{"formula": "CoIn2", "sg": "Fddd", "xc": "DFT-r2SCAN", "volume [A^3/atom]": 18.0, "experiment": "volume 18.46 Å³/atom (diffraction)"}
{"formula": "La2Pd3CuAl4", "sg": "#115", "xc": "DFT-r2SCAN", "remark": "doubtful", "density of states within about 0.2 eV of the Fermi energy [states/eV per atom]": 0.651}
{"formula": "CrCo2", "sg": "#63", "case": "(001) biaxial strain, ε = -1%", "xc": "DFT-r2SCAN", "longest center-to-vertex distance in the Cr coordination polyhedron [angstrom]": 2.437, "out-of-plane strain ε⊥ for the (001) orientation [%]": 0.586}
{"formula": "Mg2Ta2O7", "sg": "C2/m", "xc": "DFT-HSE06", "computed E_gap [eV]": 5.57}
{"formula": "ZrTiGeSi3", "sg": "C2", "case": "+1.2% uniaxial strain along [001]", "xc": "DFT-PBEsol", "computed E_gap [eV]": 0.00}
{"formula": "CdGeTeO6", "sg": "#162", "case": "(0001) biaxial strain, ε = -0.5%", "xc": "r²SCAN+D3(BJ)", "out-of-plane strain ε⊥ for the (0001) orientation [%]": 0.423}
{"formula": "ZrCu2Ni2In", "sg": "#115", "xc": "DFT-r2SCAN", "ΔHf [eV atom⁻¹]": -0.28}
{"formula": "AlB2-type zirconium boride", "sg": "#191", "case": "-3% uniaxial deformation along [1-100], cell otherwise fixed", "xc": "DFT-PBEsol", "computed E_gap [eV]": 0.00}
{"formula": "Au2AlBSe4", "sg": "I-4", "xc": "r²SCAN+D3(BJ)", "remark": "doubtful", "hole conductivity effective mass (directional harmonic mean) [m_e]": 0.709}
{"formula": "elemental rhodium", "case": "uniaxial strain ε = -1.2% along [111]", "xc": "DFT-HSE06", "volume [A^3/atom]": 13.4, "experiment": "unstrained Rh (Fm-3m): volume 13.75 Å³/atom (diffraction)"}
{"formula": "Cr3Ni", "sg": "Pm-3n", "case": "-0.5% biaxial strain in the (001) plane", "xc": "DFT-r2SCAN", "R at 589 nm [%]": 71.03, "optical constant n at 589 nm": 3.560, "extinction coefficient k at 589 nm": 5.325, "optical constant n at 193 nm": 0.816, "extinction coefficient k at 193 nm": 2.475}
{"formula": "HfSnS2Te2", "sg": "#164", "xc": "rev-vdW-DF2", "density of states within about 0.2 eV of the Fermi energy [states/eV per atom]": 0.213}
{"formula": "Ti2InSi", "sg": "P4/mmm", "xc": "DFT-PBEsol", "remark": "without LO-TO splitting", "maximum zone-center phonon frequency (no LO-TO splitting) [cm⁻¹]": 370}
{"formula": "CsTlZn2P2", "sg": "#164", "xc": "DFT-r2SCAN", "ΔHf [eV atom⁻¹]": -0.34}
{"formula": "Sc2FeCo3", "sg": "#166", "xc": "DFT-r2SCAN", "remark": "doubtful", "compression modulus [GPa]": 138}
{"formula": "Ce2GeCl2", "sg": "P-3m1", "xc": "rev-vdW-DF2", "net spin moment [μB/atom]": 0.37}
{"formula": "LiZrCoSi", "sg": "#216", "case": "cell parameters taken from LiZrIrSi", "xc": "DFT-PBEsol", "C44 [GPa]": 59.08, "maximum local spin moment [Bohr magnetons]": 0.000, "ν_VRH": 0.236, "vL (polycrystal) [km/s]": 5.583, "vt (polycrystal) [km/s]": 3.280, "ΘD (elastic) [K]": 443.2}
{"formula": "KCuF6", "sg": "R-3", "xc": "B1WC", "computed E_gap [eV]": 2.43}
{"formula": "CoPdAu2Sn4", "sg": "#12", "case": "(100) biaxial strain, ε = -2.4%", "xc": "SevenNet-l3i5 (machine-learned potential)", "volume [A^3/atom]": 20.7}
{"formula": "VMnFeIn", "sg": "F-43m", "xc": "DFT-PBEsol", "remark": "doubtful", "min. optical phonon freq. at Γ (imag. as negative) [cm⁻¹]": 168.8}
{"formula": "TiNbInC", "sg": "#164", "xc": "DFT-PBEsol", "density of states within about 0.2 eV of the Fermi energy [states/eV per atom]": 0.325, "Voigt–Reuss–Hill shear modulus [GPa]": 108.0, "aggregate Young's modulus Y (VRH) [GPa]": 263.3, "C11 [GPa]": 312.7, "C12 [GPa]": 78.71, "C13 [GPa]": 86.79}
{"formula": "Ni5AgIn9", "sg": "P31m", "xc": "DFT-PBEsol", "min. optical phonon freq. at Γ (imag. as negative) [cm⁻¹]": 47.40}
{"formula": "V4WIn3", "sg": "#123", "xc": "MACE-MPA-0 (machine-learned potential)", "compression modulus [GPa]": 113}
{"formula": "Fe3CoMn2", "sg": "#12", "xc": "DFT-PBEsol", "remark": "doubtful", "vL (polycrystal) [km/s]": 6.696, "vt (polycrystal) [km/s]": 4.060, "ΘD (elastic) [K]": 612.9}
{"formula": "Ru3PtPdNi7", "sg": "Fmmm", "case": "on the lattice of Fe3PtPdNi7", "xc": "DFT-r2SCAN", "density of states within about 0.4 eV of the Fermi energy [states/eV per atom]": 1.590}
{"formula": "InB3N4", "sg": "#8", "xc": "DFT-r2SCAN", "a [angstrom]": 9.477, "b-axis length [angstrom]": 2.654, "c [angstrom]": 5.710, "crystal density [g/cm^3]": 4.858, "mean distance to the closest neighbouring atom [angstrom]": 1.567, "β angle of the conventional unit cell [°]": 104.6}
{"formula": "cubic Laves phase HfNi2", "xc": "DFT (LDA)", "ΔHf [eV atom⁻¹]": -0.52}
{"formula": "cyclooctasulfur oxide", "sg": "#29", "xc": "r²SCAN+D3(BJ)", "hole conductivity effective mass (directional harmonic mean) [m_e]": 1.956}
{"formula": "ScAlSi2", "sg": "P-3m1", "xc": "DFT-HSE06", "ΔHf [eV atom⁻¹]": -0.36}
{"formula": "In5GaAs3Sb3", "sg": "#25", "xc": "DFT-r2SCAN", "R at 589 nm [%]": 39.08, "optical constant n at 589 nm": 3.947, "optical constant n at 193 nm": 0.957, "extinction coefficient k at 193 nm": 2.238}
{"formula": "SbCl3", "sg": "P-31m", "xc": "DFT-HSE06", "computed direct band gap [eV]": 3.225}
{"formula": "Fe8Au", "sg": "Immm", "case": "spins alternating (001) planes", "xc": "DFT-PBEsol", "remark": "doubtful: the cells may differ in a second way, such as a distortion that only some of them made, so their differences needn't come from the stated change", "volume [A^3/atom]": 11.0}